We ran SevenNet-l3i5 (machine-learned potential) on Mg5HgO6 [C2/m] and found that its volume is 10.7 Å3/atom.
When K2CaCdP2 [P-4m2] is calculated with PET-OMat-S (machine-learned potential), the volume is 28.4 Å3/atom.
We ran r2SCAN on TiTaSi3C5 [P3m1] and found that its volume is 11.7 Å3/atom.
We ran PBEsol on ordered Zn0.25Mg0.75S0.75Se0.25 [R3m] (under biaxial strain of +1.5% in the (11-20) plane) and found that its volume is 22.9 Å3/atom.
We ran r2SCAN on HfV2Al3In [Fmm2] and found that its volume is 16.4 Å3/atom.
We ran PBEsol on ordered Ga0.5Al0.5BAs2 [Cm] and found that its volume is 17.7 Å3/atom.
When silver indium telluride [P-4m2] is calculated with PBEsol, the volume is 33.0 Å3/atom. In experiments on AgInTe2 (I-42d), the volume is 33.02 Å³/atom (diffraction).
When Rb5H4Cl [Immm] is calculated with PBEsol, the volume is 28.4 Å3/atom.